CrMg6 (space group Fm-3m) | DFT-PBEsol (remark: not the ground state) | ΔEf: 0.3 eV/atom
In4Hf2SiO12 (space group P1) | PET-MAD-S 1.6 (machine-learned potential) | lowest zone-center optical phonon frequency (negative if imaginary): 92.10 cm⁻¹
Sr4Te3 (space group R-3m) | DFT-PBEsol | bulk modulus K: 27 GPa
NbSn2Se6 (space group C2/m) | r2SCAN+D3(BJ) | mean bond length between the Se site and its 3 nearest neighbours: 2.685 angstrom
Co₂AgCu₃Al₂ (space group R3m) | DFT (r2SCAN) | ρ: 7.687 g cm⁻³ | average nearest-neighbour interatomic distance: 2.477 angstrom | length of lattice vector a: 4.142 angstrom | c: 20.52 angstrom | average first-shell bond length around the Co site: 2.637 angstrom
LiZrPt₂ (space group P4/mmm) | MACE-MPA-0 (machine-learned potential) | bulk modulus K: 147 GPa
C₂H₈IN (space group C2/m) | PET-OMAD-S+D3(BJ) (machine-learned potential) | cell volume per atom: 10 Å³ per atom
rocksalt mercury sulfide (space group Fm3̄m) | hybrid DFT (HSE06) | DOS within ~0.2 eV of EF: 0.340 states/eV per atom | mean Fermi velocity ⟨vF⟩: 4.983 10⁵ m/s | stiffness matrix element C11: 90.33 GPa | stiffness matrix element C12: 73.18 GPa | stiffness matrix element C44: 27.96 GPa
C₆H₇IO₃ (space group P1) | rVV10 | ΔEf: -0.3 eV/atom
Sr2CuMn3P4 (space group P-4m2) | hybrid DFT (HSE06) | total magnetic moment per atom: 1.4 μ_B/atom
Ni₂BC (space group Cc) | PET-OMat-S (machine-learned potential) | ΔEf: 0.2 eV/atom
BaMg₃O₄ (space group Cmmm) | DFT-PBEsol | cell volume per atom: 12 Å³ per atom
Ca₂In (space group P6̄2m), with the lattice vectors of Sr₂In | DFT (r2SCAN) | average nearest-neighbour interatomic distance: 3.537 angstrom | average first-shell bond length around the Ca site: 3.880 angstrom
Lu₄P₃Bi (space group Pm3̄m) | MACE-MPA-0 (machine-learned potential) | lowest zone-center optical phonon frequency (negative if imaginary): 44.55 cm⁻¹
In₃TiSn₂O₆ (space group C2/c) | DFT (r2SCAN) | DOS within ~0.4 eV of EF: 0.169 states/eV per atom | energy relative to the C2/m ordering with 67% unlike pairs: -17.49 meV per atom
PdSi₂ (space group Pnnm) | PET-MAD-S 1.6 (machine-learned potential) | bulk modulus K: 135 GPa
MnFe₄Pt₄Ni (space group P4mm) | DFT (r2SCAN) | total magnetic moment per atom: 1.8 μ_B/atom
In2SeS (space group P-6m2), +2% biaxial strain in the (0001) plane, other dimensions held | GW (G₀W₀@PBE) | calculated lowest direct bandgap: 0.862 eV
LaMnCuP₂ (space group F222) | DFT (r2SCAN) | DOS within ~0.4 eV of EF: 0.457 states/eV per atom | spin polarization near EF: -0.26 % | highest spin moment of any atom: 3.006 μB
SnO2 (space group Fd-3m), -1.2% uniaxial strain along [110] | DFT-PBEsol | cell volume per atom: 15 Å³ per atom; vs experiment: unstrained SnO2 (P42/mnm): volume = 11.97 Å³/atom (diffraction)
Mg₄CuPdGe₂ (space group P6̄m2), uniaxially strained by +2% along [11̄00] | LDA (VWN) | DOS within ~0.2 eV of EF: 0.358 states/eV per atom
Ti₂ZrSe₂Te₄ (space group P3m1), (0001)-plane biaxial strain: -1.6% | r2SCAN+rVV10 | (0001) out-of-plane strain: 1.194 %
AlGaS₂Te (space group Pmm2) | PET-MAD-S 1.6 (machine-learned potential) | cell volume per atom: 26 Å³ per atom
NaIBr₂ (space group R3̄m) | DFT (r2SCAN) | ΔEf: -1.1 eV/atom
PdIn (space group C2/m) | hybrid DFT (HSE06) | DOS within ~0.2 eV of EF: 0.301 states/eV per atom | G_VRH: 43.90 GPa | Hill-averaged Young's modulus: 116.7 GPa | energy relative to the CsCl-type phase: 22.51 meV per atom | Voigt-Reuss-Hill Poisson ratio ν_VRH: 0.329 | polycrystalline P-wave velocity: 4.189 km s⁻¹
PbTaNbO₆ (space group P1̄), P1̄ ordering, 67% unlike pairs | DFT (r2SCAN) | electron effective mass: 1.06 m_0
Nb₃W₅ (space group Im3̄m) | hybrid DFT (HSE06) | calculated Eg: 0.0 eV
CeSn (space group I4₁/amd) | DFT-PBEsol | ΔEf: -0.6 eV/atom
AuAlGeSe4 (space group I-4) | hybrid DFT (HSE06) | cell volume per atom: 25 Å³ per atom
Sr₂Au₃AlGe₄ (space group P4̄m2), uniaxially strained by -0.8% along [001] | DFT (r2SCAN) | DOS within ~0.2 eV of EF: 0.282 states/eV per atom
ordered BaSn₀.₅Ge₀.₅O₃ (space group P4/mmm) | DFT (r2SCAN) | cell volume per atom: 13 Å³ per atom
LaAu₄Zn₃ (space group P4/mmm) | DFT-PBEsol | lowest zone-center optical phonon frequency (negative if imaginary): 24.73 cm⁻¹